First-principles data

Compound & Symmetry & Case & Functional & Remark & Result & measured \\
\hline
CdNiC2O6 & R-3 & - & DFT-LDA & - & largest spin moment on one atom 1.556 μB & - \\
Cu7Au3 & C2/m & (100) surface, 19.9 Å thick & HSE06 hybrid DFT & - & work function 4.46 eV & - \\
CrTa2 & I4/mmm & (001) surface, 4.8 Å thick & HISS & doubtful & work function 3.72 eV & - \\
Na2Tl3Br5 & C2/m & (100) surface, 12.7 Å film & r2SCAN+SOC & - & ionization energy 6.04 eV & - \\
Hf2Nb2WC5 & R3m & - & r2SCAN meta-GGA & - & density of states within about 0.4 eV of the Fermi level 0.272 states/eV per atom & - \\
La3Pt9ZnB2 & P-3m1 & Cl substituting for B, 1 in 4 & OFR2 & - & density of states within about 0.4 eV of the Fermi level 0.268 states/eV per atom & - \\
Mn2NiPtS4O16 & C2/m & - & LDA+U & - & largest spin moment on one atom 4.717 μB & - \\
AlInS3 & P6_3/mmc & - & r2SCAN meta-GGA & - & lattice constant a 3.939 Å; lattice constant c 15.34 Å & - \\
NpLi4O5 & I4/m & - & DFT (PBEsol) & - & lattice constant a 6.648 Å; lattice constant c 4.391 Å & a = 6.698, c = 4.415 Å (298 K, powder X-ray diffraction) \\
CuCaAs & P-6m2 & neutral oxygen at an interstitial site (O_i), 24-atom supercell & r2SCAN meta-GGA & - & density of states within about 0.4 eV of the Fermi level 0.226 states/eV per atom & - \\
ScLa2Ge2 & - & (100) surface slab, thickness ≈ 8 Å, indices referred to the ordered cell, Ce substituted for the outermost La & r2SCAN+SOC & - & computed band gap 0.00 eV & - \\
TiHfSr2O6 & C2/m & substitutional tin impurity at the titanium site (SnTi), on 1 of 4 sublattice sites & r2SCAN meta-GGA & - & substitution energy 4.74 eV & - \\
MnSb2S4 & P-1 & substitutional selenium impurity at the sulfur site (SeS) (site 4 of 4), on 1 of 16 sublattice sites & PBEsol+DMFT & not the ground state & largest lasting moment of a d shell in the paramagnet 4.763 μB; largest instantaneous moment of a d shell 4.788 μB & - \\
Sb6Se4Te5 & C2/m & two-dimensional crystal, 1L & DFT-LDA & - & ionization energy 5.03 eV & - \\
AlGaNiO4 & Imma & - & r2SCAN-L & not the ground state & largest spin moment on one atom 1.589 μB & - \\
Al2MnMo3C2 & Cm & - & r2SCAN meta-GGA & - & lattice constant a 5.174 Å; lattice constant b 2.986 Å; lattice constant c 13.22 Å; density 6.841 g/cm³; mean distance to the nearest neighbour 2.238 Å; mean distance from Mn to its 3 nearest neighbours 1.997 Å & - \\
Y6MnAs2 & P-62m & - & DFT (PBEsol) & - & volume 24.0 Å³ per atom & - \\
Tl2O & R-3m & two-dimensional crystal, number of layers: 2 & LDA (VWN) & - & computed smallest direct gap 0.824 eV & - \\
Mg4Rh2IrAu & C2/m & - & r2SCAN meta-GGA & - & volume 15.2 Å³ per atom & - \\
HfZrSnS6 & R3 & sheet, 3 layers & HSE06+D3 & - & computed smallest direct gap 1.979 eV & - \\
Sn2S3Te & - & neutral Te vacancy in a sheet, 36-atom cell, from the pure elements & r2SCAN+SOC & doubtful: it includes the strain energy of another functional's geometry & formation energy 1.45 eV & - \\
WAlO4 & C2/m & (110) surface, 14.5 Å film & HSE06 hybrid DFT & - & mean distance to the nearest neighbour 1.867 Å; distance between the film's outermost nuclei 13.43 Å; shortest distance between two atoms 1.811 Å & - \\
AlInPt2Mg4 & P-6m2 & substitutional tin impurity at the indium site (SnIn), on 1 of 4 sublattice sites & r2SCAN meta-GGA & - & substitution energy -0.18 eV & - \\
Pb2PtCaO6 & Cmmm & neutral lead monovacancy (VPb), 30-atom supercell, elemental reference states & HSE06 hybrid DFT & doubtful: it includes the strain energy of another functional's geometry & formation energy 6.52 eV & - \\
LaScAgGa & - & (110) film, about 13 Å thick, with Sn for the outermost Ga & HSE06 hybrid DFT & - & work function 3.20 eV & - \\
InBi & P4/nmm & P substituting for Bi, 25% P & vdW-DF-cx & - & density of states within about 0.4 eV of the Fermi level 0.388 states/eV per atom & - \\
WMo2S5Te & Cm & sheet, 1 layer & r2SCAN+D3(BJ) & - & electron effective mass 0.50 electron masses & - \\
InBi2ScO6 & R3 & substitutional cadmium impurity at the scandium site (CdSc), 25% Cd doping & DSH & - & computed widest gap near the Fermi level 2.527 eV; computed gap between filled and empty levels 2.009 eV; net spin moment of the cell 1 μB; largest spin moment on one atom 0.230 μB & - \\
ZnCdS2 & I-42d & (110) surface, 4.0 Å thick & HSE06 hybrid DFT & - & surface energy 0.34 J/m² & - \\
Zn3Ca2Sr2 & R-3m & - & optPBE-vdW & - & density of states within about 0.2 eV of the Fermi level 0.803 states/eV per atom & - \\
Sc5Sb2P2Se & C2/m & - & DFT (PBEsol) & - & volume 21.0 Å³ per atom & - \\
Zn3Mg2S3O2 & P1 & - & HSE06 hybrid DFT & - & formation energy -1.49 eV per atom & - \\